{"compound": "Sr4Ca4Ti3Ge5O24", "space_group": "I4_1/a, tetragonal", "method": "DFT-r2SCAN", "heat of formation [eV per atom]": -2.9}
{"compound": "Co2MnO5(OH)", "space_group": "Pmn2_1, orthorhombic", "system": "(011)-oriented surface", "method": "DFT-r2SCAN", "γ_surf [J/m2]": 1.1}
{"compound": "ScAl2N3", "space_group": "Cmc2_1, orthorhombic", "method": "DFT-HSE06", "average volume per atom [Å³ per atom]": 11}
{"compound": "Zr2SnS6", "space_group": "P-31m", "method": "r2SCAN+rVV10", "average volume per atom [Å³ per atom]": 23}
{"compound": "Cs4CdSbAs(0001) surface", "space_group": "R3m, rhombohedral", "method": "DFT-r2SCAN", "γ_surf [J/m2]": 0.1}
{"compound": "olivine-type LiCoPO4", "method": "DFT-HSE06", "calculated bandgap [eV]": 4.6, "experimental value": "optical gap 4.6 eV (powder, main absorption edge in diffuse reflectance)"}
{"compound": "Cu15O12(AsO4)2", "space_group": "P-1, triclinic", "method": "DFT-r2SCAN", "bulk modulus [GPa]": 150}
{"compound": "Ni3GaP3", "space_group": "Amm2, orthorhombic", "method": "r2SCAN+rVV10", "volumetric mass density [g/cm3]": 5.55, "formation energy with respect to competing phases [meV atom⁻¹]": 136, "E_coh per atom [eV per atom]": 4.44, "density of states at the Fermi level [per eV per atom]": 0.56}
{"compound": "LiTh3SbO5", "space_group": "P4/nmm", "system": "(001) surface", "method": "DFT-r2SCAN", "γ_surf [J/m2]": 0.9}
{"compound": "Ba2Fe3O6(O2)", "space_group": "I-42m, tetragonal", "method": "DFT-HSE06", "heat of formation [eV per atom]": -2.0}
{"compound": "Zr2AgSi", "space_group": "Cmcm, orthorhombic", "method": "DFT-r2SCAN", "volumetric mass density [g/cm3]": 6.92, "formation energy with respect to competing phases [meV atom⁻¹]": 125, "E_coh per atom [eV per atom]": 5.22, "density of states at the Fermi level [per eV per atom]": 0.36}
{"compound": "Li2FeF4", "space_group": "Cmmm, orthorhombic", "method": "r2SCAN+U", "average volume per atom [Å³ per atom]": 10}